Relaxed structures from a DFT study of Cu on Ce's site in CeO2 (Fm-3m)

They can include metastable forms and reference structures, such as a clean host or a free molecule. Learned potentials proposed many of the starting structures, and made any amorphous part.

A periodic cell (Ce19CuO40, charge +4, net moment 1 μB), relaxed in DD-RSH-CAM with forces of up to 0.12 eV/Å left:
60
Lattice="-2.7188 5.4377 8.1565 8.1565 5.4377 2.7188 -8.1565 5.4377 -2.7188" pbc="T T T"
O -6.741 6.741 -1.744
O -4.067 6.792 -1.353
Ce -2.664 2.705 -0.014
Ce -2.666 8.133 -0.01
Ce -5.252 5.417 0.101
O 1.401 9.449 1.111
O -6.779 6.799 1.162
O 1.406 4.025 1.325
O 1.417 6.75 1.31
O -4.085 9.479 1.32
O -1.4 9.486 1.333
O -4.048 4.085 1.35
O -1.332 4.073 1.431
O -4.047 6.749 1.357
O -1.328 6.777 1.439
Ce -5.422 8.132 2.648
Ce -2.733 10.858 2.648
Ce -0.101 2.733 2.748
Ce 2.767 5.415 2.658
Cu 7.196 5.417 2.665
Ce -2.689 5.421 2.764
Ce -0.109 8.112 2.76
O 1.373 9.487 3.921
O 1.384 4.089 4.034
O -4.038 6.798 4.017
O 1.377 6.764 4.024
O 4.075 6.787 4.038
O 6.776 6.797 4.044
O -6.932 9.477 4.031
O -1.397 9.505 4.023
O -1.394 12.199 4.021
O -4.155 9.492 4.075
O -4.142 12.223 4.076
O -1.31 4.027 4.236
O -1.317 6.808 4.25
Ce 0.21 5.425 5.274
Ce -0.01 10.86 5.341
Ce 2.732 8.146 5.371
Ce -2.852 8.254 5.369
Ce -2.845 13.455 5.364
Ce -5.503 10.859 5.461
O -4.035 6.812 6.717
O 1.257 6.804 6.742
O -1.316 9.462 6.736
O 1.42 9.529 6.7
O 4.121 9.483 6.731
O 1.415 12.19 6.687
O -1.319 12.278 6.73
O -6.779 9.492 6.798
O -4.073 9.521 6.803
O -4.076 12.186 6.807
O -1.554 6.616 7.872
O -1.672 15.012 8.033
Ce 0.178 8.334 8.125
Ce 2.841 10.857 8.079
Ce 0.18 13.38 8.126
Ce -2.662 10.856 8.169
O 4.115 9.463 9.428
O 1.433 9.53 9.459
O 1.438 12.193 9.453

A periodic cell (Ce19CuO40, charge +3), relaxed in DD-RSH-CAM with forces of up to 0.15 eV/Å left:
60
Lattice="-2.7188 5.4377 8.1565 8.1565 5.4377 2.7188 -8.1565 5.4377 -2.7188" pbc="T T T"
O -4.277 6.815 -1.355
O -4.048 4.079 -1.333
Ce -2.68 2.754 -0.107
Ce 0.007 5.454 0.022
Ce -2.728 8.139 0.028
Cu 0.036 9.714 0.018
Ce -5.351 5.359 0.093
O 0.382 1.08 0.644
O -0.883 1.527 1.1
O -6.773 6.823 1.143
O 1.343 6.744 1.347
O -4.054 6.763 1.338
O 4 6.809 1.349
O -1.268 9.481 1.286
O 1.327 9.457 1.32
O 1.444 4.019 1.416
O -4.097 4.09 1.387
O -1.36 4.126 1.391
O -4.048 9.495 1.376
O -1.35 6.805 1.488
Ce -2.7 5.452 2.742
Ce 2.788 5.474 2.706
Ce -5.404 8.14 2.701
Ce -0.013 2.87 2.806
Ce 0.028 8.124 2.783
Ce -2.735 10.824 2.754
O -4.016 6.818 3.978
O -1.369 9.525 4.011
O -1.399 12.249 3.977
O -1.305 4.078 4.115
O 1.376 4.119 4.136
O 1.503 6.796 4.068
O 4.337 6.799 4.08
O -6.784 9.515 4.102
O -4.071 9.532 4.088
O 1.367 9.51 4.081
O -4.146 12.225 4.097
O -9.552 9.552 4.165
O -1.272 6.816 4.38
Ce 0.111 5.39 5.432
Ce 2.761 8.168 5.45
Ce -0.016 10.877 5.381
Ce -2.736 13.577 5.426
Ce -2.804 8.226 5.454
Ce -5.483 10.906 5.454
O -4.302 7.032 6.54
O -1.278 9.575 6.722
O 1.389 12.242 6.714
O 1.233 6.824 6.782
O 1.424 9.548 6.77
O 4.119 9.518 6.845
O -4.05 9.627 6.805
O -4.158 12.264 6.846
O -1.373 12.264 6.755
O -1.861 7.263 7.718
Ce 0.16 8.364 8.136
Ce 2.792 10.958 8.14
Ce 0.026 13.55 8.138
O 1.482 9.559 9.502
O 4.21 9.507 9.604

A periodic cell (Ce19CuO40, charge -1), relaxed in DD-RSH-CAM:
60
Lattice="-2.7188 5.4377 8.1565 8.1565 5.4377 2.7188 -8.1565 5.4377 -2.7188" pbc="T T T"
O -6.648 6.945 -1.202
Ce -2.769 2.776 -0.003
Ce -5.481 5.438 -0.021
Ce -2.769 8.1 -0.003
O -1.382 4.055 1.342
O 1.33 4.114 1.339
O -1.382 6.823 1.341
O 1.329 6.761 1.34
O -1.394 9.598 1.283
O -4.089 4.073 1.376
O 4.054 4.072 1.369
O -6.814 6.788 1.415
O -4.089 6.802 1.376
O 4.055 6.804 1.368
O -4.098 9.512 1.37
O 1.509 9.367 1.517
Ce 0.066 2.704 2.691
Ce -2.709 5.438 2.729
Ce 2.705 5.438 2.709
Cu 6.984 5.438 2.723
Ce -5.442 8.165 2.734
Ce 0.066 8.172 2.692
Ce -2.767 10.876 2.768
O -9.358 9.375 3.923
O -1.38 4.097 4.028
O 6.762 6.719 4
O -1.38 6.779 4.028
O -1.356 9.503 4.05
O 1.357 4.061 4.055
O -4.093 6.8 4.122
O 1.357 6.815 4.054
O 4.058 6.801 4.09
O -6.733 9.525 4.084
O -4.049 9.522 4.073
O 1.342 9.526 4.135
O -4.049 12.23 4.072
O -1.355 12.248 4.052
Ce -5.411 10.876 5.43
Ce -0.004 10.875 5.441
Ce -0.025 5.438 5.457
Ce -2.638 8.125 5.451
Ce 2.714 8.149 5.453
Ce -2.638 13.627 5.452
O -1.201 6.939 6.641
O 1.424 6.788 6.804
O -6.749 9.537 6.793
O -4.066 9.481 6.788
O -1.373 9.547 6.793
O 1.354 9.521 6.807
O 4.063 9.514 6.842
O -6.749 12.215 6.793
O -1.372 12.206 6.792
O 1.354 12.229 6.807
O -4.067 12.27 6.788
O -4.116 6.715 6.882
Ce -2.723 10.875 8.142
Ce 2.661 10.876 8.12
Ce -0.033 8.115 8.156
Ce -0.033 13.636 8.157
O 4.04 9.599 9.602

A periodic cell (Ce19CuO40, charge -3), relaxed in DD-RSH-CAM with forces of up to 0.17 eV/Å left:
60
Lattice="-2.7188 5.4377 8.1565 8.1565 5.4377 2.7188 -8.1565 5.4377 -2.7188" pbc="T T T"
O -6.655 6.928 -1.217
Ce -2.717 2.71 -0.012
Ce -5.473 5.438 -0.033
Ce -0.005 5.438 -0.001
Ce -2.717 8.167 -0.012
O -4.086 4.068 1.333
O -1.376 4.096 1.324
O -4.087 6.809 1.335
O -1.376 6.781 1.323
O 1.318 4.102 1.363
O 4.028 4.088 1.385
O -6.806 6.787 1.417
O 1.318 6.774 1.363
O 4.028 6.789 1.385
O -4.124 9.526 1.362
O -1.466 9.417 1.471
O 1.502 9.385 1.503
Ce -0.002 2.685 2.696
Ce -2.727 5.437 2.696
Ce 2.693 5.438 2.721
Cu 7.458 5.438 2.72
Ce -5.443 8.159 2.719
Ce -0.002 8.191 2.695
Ce -2.706 10.876 2.722
O -9.373 9.388 3.935
O -1.393 4.093 4.021
O -4.089 6.787 4.032
O -1.392 6.784 4.021
O 1.338 4.068 4.078
O 1.337 6.808 4.078
O 4.032 6.788 4.081
O -6.739 9.528 4.08
O -4.051 9.512 4.071
O -1.341 9.526 4.127
O 1.349 9.527 4.137
O -4.051 12.24 4.071
O -1.341 12.225 4.127
O 6.69 6.898 4.189
Ce 2.715 8.156 5.437
Ce -5.41 10.875 5.431
Ce -0.036 5.437 5.461
Ce -2.699 8.118 5.462
Ce -0.003 10.877 5.464
Ce -2.698 13.634 5.462
O -4.189 6.896 6.688
O -1.216 6.927 6.652
O 1.417 6.786 6.799
O -6.742 9.531 6.773
O -4.051 9.531 6.79
O -1.363 9.537 6.83
O 1.358 9.511 6.823
O 4.067 9.527 6.753
O -6.742 12.221 6.773
O -4.052 12.221 6.79
O -1.364 12.214 6.83
O 1.358 12.239 6.824
Ce -0.032 8.115 8.167
Ce 2.716 10.876 8.164
Ce -0.032 13.636 8.166
O 3.968 9.418 9.407
